Simulation summary

- WMo3Te8 (space group Imm2), -1% biaxial strain in the (010) plane: PBE harmonic average of the effective mass of holes over crystal directions 0.655 m0
- cubic LaAlO₃ (space group Pm3̄m, #221), external pressure of 12 GPa: LDA theoretical E_g (direct) 3.586 eV [measured: LaAlO3 (perovskite, R-3c) at ambient pressure: band gap = 5.6 eV]
- Tl₂CO₃ (space group C2/m, #12), ε_biax = +4.5% in the (010) plane, all other strains zero: AM05 (remark: doubtful) harmonic average of the effective mass of holes over crystal directions 3.485 m0
- AgCuBi₂ (space group Immm, #71): MACE-MPA-0 (machine-learned potential) ΔE_f 0.15 eV atom⁻¹
- pilsenite (Bi₄Te₃) (space group R3̄m, #166): PBE+D3(BJ) average volume per atom 33.9 Å³/atom [measured: volume = 34.22 Å³/atom (diffraction)]
- BiSbS₃ (space group R3m, #160): GW (G0W0@PBE) theoretical E_g (direct) 0.625 eV
- WZr₂TiSi₄ (space group Pm, #6): PBE average volume per atom 16.1 Å³/atom
- Be₁₂Pt (space group I4/mmm, #139), +0.75% [001] uniaxial strain: PBE DOS within ~0.4 eV of E_F 0.151 states/eV per atom, total energy per atom referenced to zero strain 0.471 meV atom⁻¹, longitudinal stress in uniaxial tension (+) or compression (−) 2.220 GPa
- CdSn₅Se₆ (space group Cmm2, #35): LDA DOS within ~0.4 eV of E_F 0.223 states/eV per atom
- PtCu5Sn6 (space group C2/m), +3% biaxial strain in the (001) plane, other dimensions held: PBE DOS within ~0.4 eV of E_F 0.357 states/eV per atom
- PbSi₄C₅ (space group R3m, #160): GFN1-xTB (tight binding) electron effective mass 0.43 m0
- InBNSb (space group P3m1): PET-OMat-S (machine-learned potential) C44 23.81 GPa, polycrystalline Poisson's ratio ν (Hill average) 0.286, longitudinal wave velocity of the polycrystalline aggregate 4.697 km/s, transverse elastic wave velocity in the polycrystal 2.572 km/s, Θ_D (elastic) 326.9 K
- ZnTe (space group P6₃mc, #186), -1% [0001] uniaxial strain: PBEsol average volume per atom 27.6 Å³/atom [measured: unstrained ZnTe (F-43m): volume = 28.08 Å³/atom (diffraction)]
- SnSSe, nanosheet: HSE06@PBE CBM depth below vacuum 4.96 eV
- EuSc₂PdSi₃ (space group Pnma, #62): PBE+U cell length a 12.24 angstrom, lattice parameter b 4.158 angstrom, c 10.60 angstrom
- antiperovskite La₃AlC, +3% (001) biaxial strain: r²SCAN DOS within ~0.2 eV of E_F 0.595 states/eV per atom
- HfV₃S₄O₄ (space group Cmmm, #65): PBE theoretical density 5.089 g cm⁻³, average nearest-neighbor distance 2.104 angstrom, cell length a 6.618 angstrom, lattice parameter b 8.548 angstrom, c 6.040 angstrom, average first-shell bond length around the V site 1.972 angstrom
- cubic SrHfO3 (space group Pm-3m): PBEsol electron effective mass 0.47 m0
- SrFeO₂ (space group P4/mmm, #123): PBE DOS within ~0.2 eV of E_F 0.483 states/eV per atom, mean Fermi velocity ⟨v_F⟩ 3.529 10⁵ m/s, spin polarisation of the electronic states near the Fermi level -61.29 %, largest on-site spin moment 2.705 μ_B [measured: ordered moment = 3.6 μB (for Fe, 10 K, neutron powder diffraction)]
- SiSe2 (space group P-3m1): PBE+D3(BJ) energy relative to the Ibam phase 22.85 meV atom⁻¹
- Ga₅Al₃S₈ (space group P3m1, #156): PBE+D3(BJ) ΔE_f -0.80 eV atom⁻¹
- Y₂O₃ (space group R3̄c, #167): RPBE (remark: doubtful: it includes the strain energy of another functional's geometry) ΔE_f -3.37 eV atom⁻¹ [measured: Y2O3 (C): formation enthalpy = -1905.3 kJ/mol (298 K)]
- TaSiC₂ (space group P4̄m2, #115): PET-OMat-S (machine-learned potential) bulk modulus K 189 GPa
- CdSnGe₂O₄ (space group Cm, #8): LDA average volume per atom 13.6 Å³/atom